Simulation summary

Compound  Symmetry  Method  Volume [Å³ per atom]  observed
rhombohedral BaNi$_4$O$_8$  R$\bar{3}$m  r2SCAN+U  13.7  -
orthorhombic UPt$_2$Si  Cmcm  r2SCAN meta-GGA  17.8  -
wurtzite CoO  P63mc  HSE06 hybrid DFT  11.9  CoO (Fm-3m): volume 9.68 Å³/atom (diffraction)
monoclinic CsSbS$_2$  P2$_1$/c  r2SCAN meta-GGA  33.7  volume 32.64 Å³/atom (diffraction)